First-principles data

Crystal  Symmetry  System  measured  Theory  Remark  Result
TaPt2  Immm  at 12 GPa  -  WC  -  density of states within about 0.2 eV of the Fermi energy 0.487 states/eV per atom; mean Fermi velocity ⟨vF⟩ 6.447 10⁵ m/s
ordered Hg0.6Zn0.4Te  I-4m2, tetragonal  +2.4% uniaxial strain along [001]  -  B3PW91  -  calculated direct gap Eg,dir 0.839 eV
Cd2SnPbBi4  I-4, tetragonal  -  -  DFT (PBEsol)  -  ΔHf 0.2 eV per atom
HfTi2AlC4  Pmmm, orthorhombic  -  -  DFT (PBEsol)  doubtful: two programs disagree under PBEsol; without LO-TO splitting  highest optical phonon frequency at Γ 663 cm-1
NaBaAlH6  F-43m, cubic  -  -  r2SCAN meta-GGA  -  orientationally averaged effective hole mass (harmonic average) 0.783 mₑ
MgYScAl  F-43m  -  -  DFT (PBEsol)  -  mean atomic volume 22 Å3/atom
Mg2CdSn2Te5  R3m, rhombohedral  -  -  HISS  -  CBM effective mass 0.55 mₑ
CaMo2O5  P21/m, monoclinic  -  -  r2SCAN meta-GGA  -  cell length a 5.247 Å; b-axis length 3.336 Å; c 11.82 Å; mass per unit volume 5.005 g cm⁻³; mean nearest-neighbour (NN) spacing 1.941 Å; conventional unit cell angle β 90.01 degrees
MgCuAl  Imma, orthorhombic  at 15 GPa  -  optB88-vdW  -  mean atomic volume 14 Å3/atom
MgAs2O6  P-31m, trigonal  -  -  HSE06 hybrid DFT  -  calculated band gap 5.5 eV
MgSiSb2  I-42d, tetragonal  -  -  PET-OMAD-S (machine-learned potential)  -  mean atomic volume 30 Å3/atom
Cs2SnZn2Te4  C2/m  -  -  PET-MAD-S 1.6 (machine-learned potential)  -  ΔHf -0.8 eV per atom
Rb2CdF2Cl2  I4/mmm, tetragonal  -  -  r2SCAN meta-GGA  -  cell length a 4.585 Å; c 15.81 Å; mass per unit volume 3.919 g cm⁻³; mean nearest-neighbour (NN) spacing 2.581 Å
AlPOTe2Se  P1  -  -  r2SCAN meta-GGA  -  mass per unit volume 4.021 g cm⁻³; mean nearest-neighbour (NN) spacing 2.010 Å; cell length a 5.513 Å; b-axis length 6.244 Å; c 6.354 Å; Se–neighbour distance averaged over the 2 closest atoms 2.325 Å
RhSn2  Fm-3m, cubic  +2% biaxial strain in the (001) plane, other dimensions held  -  HISS  without LO-TO splitting  highest optical phonon frequency at Γ 155 cm-1
TiIrGe  P-6m2, hexagonal  +1.5% uniaxial strain along [0001]  unstrained TiIrGe (Pnma): band gap 0 eV (a metal, no gap)  r²SCAN+SOC  -  calculated band gap 0.0 eV
AuPt2Zn  I-4m2, tetragonal  -3% biaxial strain in the (001) plane  -  MACE-MPA-0 (machine-learned potential)  -  strain-induced change in total energy 13.45 meV atom⁻¹; average of the two in-plane principal stresses (tension taken as positive) -4.984 GPa
Ca3SeC3  P-6m2  -  -  DFT (PBEsol)  -  B0 64 GPa
InGa2Si  Pmmm, orthorhombic  -  -  DFT (PBEsol)  -  lowest ω_opt(Γ) (< 0 if imaginary) 27.30 cm-1
Zr3MnO  Pm-3m  -2% uniaxial strain along [110]  -  DFT (PBEsol)  without LO-TO splitting  highest optical phonon frequency at Γ 577 cm-1
Zr2Cu2GeSiSb2  P-4m2, tetragonal  -  -  DFT (PBEsol)  -  B0 115 GPa
BaCaPBr  R-3m, rhombohedral  -  -  PET-OMat-S (machine-learned potential)  doubtful: it relaxed to a cell whose proportions differ from the given one's by over 8%  ΔHf -1.6 eV per atom
Sr6SSe3Te2  C2/m  -  -  DFT (PBEsol)  doubtful  CBM effective mass 0.36 mₑ
Mo2B  P-31m, trigonal  -  Mo2B (I4/mcm): formation enthalpy -25.5 kcal/mol, or -0.369 eV/atom (298 K)  DFT (PBEsol)  -  ΔHf -0.1 eV per atom
PdPtBr6  R-3  on the lattice of NiPtBr6  -  HSE06 hybrid DFT  doubtful: a missing or small moment may come from starting with too little spin, or none  density of states within about 0.2 eV of the Fermi energy 0.603 states/eV per atom
beta-WB  -  -  -  PET-MAD-S 1.6 (machine-learned potential)  without LO-TO splitting  highest optical phonon frequency at Γ 653 cm-1
MgAl2Se4  Fd-3m, cubic  -  -  DFT-LDA  -  calculated band gap 1.9 eV
LaHfRh2  P4/mmm  -  -  r2SCAN meta-GGA  -  lowest ω_opt(Γ) (< 0 if imaginary) 58.01 cm-1; ab-plane electron-phonon resistivity at 300 K 56.08 uOhm cm; c-axis electron-phonon resistivity at 300 K 50.50 uOhm cm; e-ph coupling constant 0.996; electronic MFP λe (T = 300 K) 2.572 nm
KTlGeCl5Br  Imm2, orthorhombic  -  -  PET-MAD-S 1.6 (machine-learned potential)  without LO-TO splitting  highest optical phonon frequency at Γ 301 cm-1
GeS2  Fdd2, orthorhombic  -  -  PBE0  -  calculated direct gap Eg,dir 4.400 eV
SrHfO3  Cmcm, orthorhombic  +1% biaxial strain in the (001) plane  -  DFT (PBEsol)  without LO-TO splitting  highest optical phonon frequency at Γ 801 cm-1
B2 CoFe  Pm-3m, cubic  -  -  HSE12s  without LO-TO splitting  highest optical phonon frequency at Γ 280 cm-1